First-principles data

Calculations on the lithium gallium titanium oxide LiGaTiO<sub>4</sub> [Imma] with r2SCAN+U yield an enthalpy of formation of -2.7 eV/atom.
With r2SCAN, we obtain for the thallium manganese oxide Tl<sub>2</sub>Mn<sub>2</sub>O<sub>7</sub> [Fd-3m] an enthalpy of formation of -1.5 eV/atom.
With r2SCAN+rVV10, we obtain for ordered Hg<sub>0.5</sub>Zn<sub>0.5</sub>Te<sub>0.5</sub>S<sub>0.5</sub> [R3m] an enthalpy of formation of -0.4 eV/atom.
Calculations on ordered Ga<sub>0.875</sub>Al<sub>0.125</sub>P [F-43m] with r2SCAN yield an enthalpy of formation of -0.5 eV/atom.
Calculations on the magnesium scandium chromium sulfide MgScCrS<sub>4</sub> [Imma] with r2SCAN yield an enthalpy of formation of -1.6 eV/atom.
With r2SCAN+rVV10, we obtain for the lithium tin sulfide LiSnS<sub>2</sub> [R-3m] an enthalpy of formation of -0.8 eV/atom.
As measured, SnTe (Fm-3m) has a formation enthalpy of -60.67 kJ/mol. With HSE06+D3, we obtain for SnTe [Pnma] an enthalpy of formation of -0.3 eV/atom.
In experiments on MgSe (Fm-3m), the formation enthalpy is -1.52 eV/atom (powder, tabulated experimental enthalpy). Calculations on rock-salt MgSe [Fm-3m] with r2SCAN+rVV10 yield an enthalpy of formation of -1.5 eV/atom.
Calculations on the actinium zinc telluride Ac<sub>2</sub>Zn<sub>2</sub>Te [R-3m] with r2SCAN+rVV10 yield an enthalpy of formation of -0.9 eV/atom.
With r2SCAN+rVV10, we obtain for the strontium zinc fluoride SrZnF<sub>4</sub> [Cmc2<sub>1</sub>] an enthalpy of formation of -3.4 eV/atom.
Calculations on the thorium copper silicide ThCu<sub>2</sub>Si<sub>2</sub> [I4/mmm] with r2SCAN yield an enthalpy of formation of -0.6 eV/atom.
With r2SCAN, we obtain for In4AsP3 [I-42m] an enthalpy of formation of -0.4 eV/atom.
Calculations on ordered Mg<sub>0.2</sub>Zn<sub>0.8</sub>Te [P3m1] with r2SCAN yield an enthalpy of formation of -0.7 eV/atom.
Calculations on Ta3O7F [Cmmm] with r2SCANh yield an enthalpy of formation of -3.1 eV/atom.
Calculations on ordered Ga<sub>0.5</sub>Al<sub>0.5</sub>Sb [P-4m2] with HSE06 yield an enthalpy of formation of -0.3 eV/atom.
Calculations on ThCd3 [P63/mmc] with r2SCAN yield an enthalpy of formation of -0.2 eV/atom.
Calculations on Tl<sub>2</sub>BeGeTe<sub>4</sub> [I-42m] with r2SCAN+rVV10 yield an enthalpy of formation of -0.3 eV/atom.
With HSEsol, we obtain for Ag<sub>2</sub>BeSiTe<sub>4</sub> [I-42m] an enthalpy of formation of -0.2 eV/atom.
Calculations on ordered Mg<sub>0.5</sub>Cd<sub>0.5</sub>O [Pna2<sub>1</sub>] with r2SCANh yield an enthalpy of formation of -2.0 eV/atom.
With vdW-DF3-opt2, we obtain for the strontium bismuth telluride SrBi<sub>2</sub>Te<sub>4</sub> [R-3m] an enthalpy of formation of -0.6 eV/atom.
Calculations on the Zn-Al compound ZnAl<sub>4</sub> [R-3m] with r2SCAN yield an enthalpy of formation of 0.0 eV/atom.
With r2SCAN, we obtain for the Mn-Ni-Ga compound MnNi<sub>3</sub>Ga [C2/c] an enthalpy of formation of -0.3 eV/atom.
With r2SCAN, we obtain for SrGaO(BO<sub>3</sub>) [Ccc2] an enthalpy of formation of -2.7 eV/atom.
With r2SCAN, we obtain for the Y-Co-Ga compound YCoGa<sub>2</sub> [Cmmm] an enthalpy of formation of -0.5 eV/atom.